Calculated properties

1. C7 Si6 Ti1 (R3m), +1.5% strain along the [0001] axis, no transverse cell relaxation: rSCAN hole effective mass mh* harmonically averaged over directions 0.764 m_0
2. C2 In1 V1 (R3m): DFT (PBE) calculated bandgap energy 0.61 eV
3. Ge4 Si7 Sn1 (Cm): GFN1-xTB (tight binding) lowest zone-centre optic mode frequency (negative when imaginary) 39.58 1/cm
4. F1 Mn1 Sb1 Sr1 (P4/nmm): r2SCAN meta-GGA cell volume per atom 22.2 Å³/atom
5. Ga2 In2 S1 Se3 (P3m1): PBE+D3(BJ) effective mass of electrons 0.11 m_0
6. Ni1 Pd2 Pt1 Si4 (Pm): DFT-LDA mean density of states in a window of roughly ±0.2 eV centred on EF 0.258 states/eV per atom
7. Pt1 Si4 Ta3 (Pm): MACE-MPA-0 (machine-learned potential) (remark: doubtful: it relaxed to a cell whose proportions differ from the given one's by over 8%) bulk elastic modulus 193 GPa
8. stishovite (SiO2) (P42/mnm), +2.4% shear strain between [100] and [001]: WC calculated direct band gap 5.606 eV [expt.: unstrained SiO2 (P42/mnm): optical gap = 8.75 eV (single crystal, 290 K, optical absorption threshold)]
9. B1 In2 N4 Y1 (I4/mmm): PET-OMAD-S (machine-learned potential) bulk elastic modulus 140 GPa
10. Ag2BrI (C2/m), +2.4% shear strain between [010] and [100]: DFT (PBE) mean nearest-neighbour (NN) spacing 2.885 Å, distance from iodine to the closest atom in its first coordination shell 2.909 Å, maximum first-shell I–neighbour separation r_max 3.162 Å
11. C3 Si6 Sn1 (Cm): r2SCAN meta-GGA mean density of states in a window of roughly ±0.2 eV centred on EF 0.195 states/eV per atom
12. Hf2 O10 Ti1 Zr2 (R-3m): MACE-MPA-0 (machine-learned potential) cell volume per atom 10.8 Å³/atom
13. Ca6 Mg1 Tl1 (R-3m): r2SCAN meta-GGA cell volume per atom 34.5 Å³/atom
14. WSe2, sheet: PBE0@PBE calculated bandgap energy 2.65 eV
15. Co2 Si2 Ta1 Ti1 (Pmn21): MACE-MPA-0 (machine-learned potential) cell volume per atom 13.2 Å³/atom
16. Pb1 S5 Zn4 (I-4m2): DFT (PBEsol) effective mass of electrons 0.68 m_0
17. WS2, sheet, +3% biaxial strain in its plane: DFT (PBEsol) lowest zone-centre optic mode frequency (negative when imaginary) 286.3 1/cm
18. Na4SSe (Amm2): PW91 calculated bandgap energy 1.36 eV
19. BaPt2 (Fd-3m): r2SCAN meta-GGA mean density of states in a window of roughly ±0.2 eV centred on EF 0.466 states/eV per atom, GH 41.02 GPa, modulus of elasticity (Hill average) 109.8 GPa, C11 160.3 GPa, C12 89.09 GPa, C44 45.07 GPa
20. Co1 Mn1 O6 V2 (R3): PBE+U highest spin moment of any atom 4.510 μB
21. Cd1 Mg1 O3 Zn1 (Cm), +1% uniaxial strain parallel to [001]: DFT-LDA total energy per atom referenced to zero strain 0.169 meV/atom, uniaxial stress (tension positive) 0.441 GPa
22. Ca3 Ni1 O6 Sc1 (R-3c): PBE+U a-axis length 9.274 Å, lattice constant c 10.70 Å
23. Hf1 Si3 V2 (Cmmm): DFT (PBEsol) formation energy per atom -0.37 eV per atom
24. Ru2Co4NiPt (P2/m), -1.5% biaxial strain in the (010) plane: MACE-MPA-0 (machine-learned potential) total energy per atom referenced to zero strain 7.529 meV/atom, avg. in-plane stress (+ = tension) -6.557 GPa
25. AgInS2 (Aem2): DFT (PBEsol) formation energy per atom -0.39 eV per atom
26. Cr1 Mo1 O6, sheet, +0.5% in-plane biaxial strain: HSE06 hybrid DFT (remark: doubtful) electron affinity χ 7.37 eV
27. Ba2TiTaO6 (P4/mmm), +2.4% uniaxial strain along [001], other dimensions held: revPBE mean density of states in a window of roughly ±0.2 eV centred on EF 0.274 states/eV per atom, total energy per atom referenced to zero strain 5.687 meV/atom, uniaxial stress (tension positive) 4.968 GPa
28. Mg1 S1 Se1 Zn1 (P3m1): DFT (PBE) (remark: without LO-TO splitting) highest-frequency Γ mode without LO–TO splitting 334 1/cm
29. Cd2 Co1 Mg1 O4 (P3m1): DFT (PBEsol) (remark: not the ground state) formation energy per atom -1.26 eV per atom
30. In6AlP2As5 (Cm): DFT-LDA (remark: doubtful: it includes the strain energy of another functional's geometry) formation energy per atom -0.24 eV per atom
31. YScPb (I4/mmm): DFT (PBE) formation energy per atom -0.49 eV per atom
32. KLiBi2O6 (R32), at 12 GPa: PBE0@PBE calculated bandgap energy 1.96 eV